Q: What does DFT (PBEsol) give for Mg4ZnCdO6 (space group Pm)?
A: The bulk modulus B_0 is 160 GPa.

Task: estimate the DFT (r2SCAN) result for monoclinic Ag1 Cu2 (space group Cm, #8).
Answer: electronic density of states near the Fermi level (within about 0.4 eV) 0.285 states/eV per atom

Task: estimate the HISS result for triclinic Ba2 La1 O6 Ru1 (space group P-1, #2) (remark: not the ground state).
Answer: calculated widest gap in the density of states around E_F 3.241 eV, calculated E_gap (HOMO-LUMO) 3.241 eV and highest spin magnetic moment among all atomic sites 2.016 μ_B
Experiment gives Ba2 La1 O6 Ru1 (P-1) an ordered moment of 1.96 μB (powder, for Ru, neutron diffraction).

Task: estimate the MACE-MPA-0 (machine-learned potential) result for orthorhombic Sn1 Zr2 (space group Pnma, #62).
Answer: G_Hill 34.49 GPa, Young's modulus (Voigt–Reuss–Hill average) 92.74 GPa, Poisson's ratio ν_H in the Hill approximation 0.344, polycrystalline longitudinal elastic wave velocity v_l 4.432 km s⁻¹, isotropic aggregate V_S 2.159 km s⁻¹ and θ_D from the mean sound velocity 255.7 K

Q: What does PET-OMAD-S (machine-learned potential) give for a substitutional zinc impurity at the aluminum site in tetragonal Al2 Nb1 Ru3 (space group P4/mmm, #123) (on 1 of 8 sublattice sites)?
A: The substitution energy is 1.5 eV.

Task: estimate the r2SCAN+SOC result for the monoclinic C6 Hf2 Ta3 V1 (100) surface (space group C2/m, #12) (14.1 Å slab).
Answer: electronic density of states near the Fermi level (within about 0.2 eV) 0.358 states/eV per atom

Task: estimate the DFT (PBEsol) result for a neutral yttrium vacancy in tetragonal Ag1 La1 Y1 Zn1 (space group P4mm, #99) (vs. pure elements, 32 atoms/cell).
Answer: defect formation energy 2.1 eV

Task: estimate the hybrid DFT (HSE06) result for the (110) surface of SrCa2Au (space group P4mm) (5.3 Å film).
Answer: work function 2.6 eV

Q: What does r2SCAN+rVV10+SOC give for a substitutional tantalum impurity at the hafnium site (site 1 of 2) in tetragonal ordered Hf0.75Zr0.25C (space group P4/mmm, #123) (on 1 of 12 sublattice sites)?
A: The electronic density of states near the Fermi level (within about 0.4 eV) is 0.136 states/eV per atom.

Task: estimate the WC result for tetragonal Bi1 Cu1 Sr1 (space group P4/nmm, #129).
Answer: electronic density of states near the Fermi level (within about 0.4 eV) 0.145 states/eV per atom

Q: What does DFT (PBEsol) give for the orthorhombic Co1 Si1 Zr1 (010) surface (space group Pnma, #62) (3.8 Å slab)?
A: The work function is 4.2 eV.

Task: estimate the hybrid DFT (HSE06) result for Ag substituting for Zn in ZnIn2Se4 (space group I41/amd) (1 in 4).
Answer: calculated widest gap in the density of states around E_F 0.959 eV and calculated E_gap (HOMO-LUMO) 0.000 eV
Measurements on undoped ZnIn2Se4 (phase not stated) find a band gap of 1.82 eV (single crystal, photoelectric measurements).

Task: estimate the TM result for hexagonal C2 Ge1 Sn1 Ti4 (space group P-6m2, #187).
Answer: calculated band gap E_g 0.0 eV

Q: What does rev-vdW-DF2 give for InGaAl4Sb6 (space group P1)?
A: The calculated widest gap in the density of states around E_F is 0.491 eV and the calculated E_gap (HOMO-LUMO) is 0.491 eV.

Task: estimate the r2SCAN+rVV10 result for the ThCr2Si2-type BaRu2As2 (101) surface (space group I4/mmm, #139) (11.8 Å slab).
Answer: electronic density of states near the Fermi level (within about 0.2 eV) 0.572 states/eV per atom

Task: estimate the hybrid DFT (HSE06) result for a neutral magnesium vacancy (next to 5 S and 1 Se) in monoclinic Mg4 Pb4 S7 Se1 (space group C2/m, #12) (32-atom host supercell).
Answer: calculated widest gap in the density of states around E_F 1.005 eV and calculated E_gap (HOMO-LUMO) 0.015 eV

Task: estimate the hybrid DFT (HSE06) result for the (100) surface of YRh2Ga2 (space group P4/nmm) (4.2 Å film).
Answer: work function 4.1 eV

Task: estimate the hybrid DFT (HSE06) result for the tetragonal Fe6 Ni2 Pd1 Pt1 (110) surface (space group P4mm, #99) (5.6 Å slab) (remark: doubtful).
Answer: spin polarization near the Fermi level -32.05 %

Task: estimate the DFT (LDA) result for orthorhombic Ag4 Al1 Zn2 (space group Cmmm, #65) (remark: doubtful).
Answer: electronic density of states near the Fermi level (within about 0.4 eV) 0.275 states/eV per atom

Q: What does DFT (r2SCAN) give for a neutral hafnium vacancy (site 3 of 3) in monoclinic C7 Hf6 V1 (space group C2/m, #12) (42-atom host supercell) (remark: doubtful: the average over energy may be far from the value at the Fermi level itself, and can even change the other way)?
A: The electronic density of states near the Fermi level (within about 0.4 eV) is 0.211 states/eV per atom.

Q: What does hybrid DFT (HSE06) give for the (010) surface of Fe5Ir (space group Cmmm) (13.0 Å film)?
A: The net spin moment is 2.7 μB/atom.

Task: estimate the DFT (r2SCAN) result for a neutral rubidium vacancy in monoclinic Cl1 F2 Ge1 Rb1 (space group P21/m, #11) (40-atom host supercell) (remark: doubtful).
Answer: largest atomic shift in the host crystal 0.665 Å

Task: estimate the SOGGA result for tetragonal Ba2 Ge1 Mg4 Sn3 (space group P-4m2, #115).
Answer: electronic density of states near the Fermi level (within about 0.4 eV) 0.301 states/eV per atom

Task: estimate the DFT (r2SCAN) result for a substitutional antimony impurity at the selenium site (next to 6 Ge) in monoclinic Ge5 Se3 Sn1 Te3 (space group Cm, #8) (on 1 of 9 sublattice sites).
Answer: lattice parameter along the a axis 14.76 Å, b lattice parameter 4.071 Å, unit-cell edge length c 12.13 Å, average distance from the dopant site to its 6 nearest neighbors 2.922 Å and relative variation of the volume per atom -0.992 %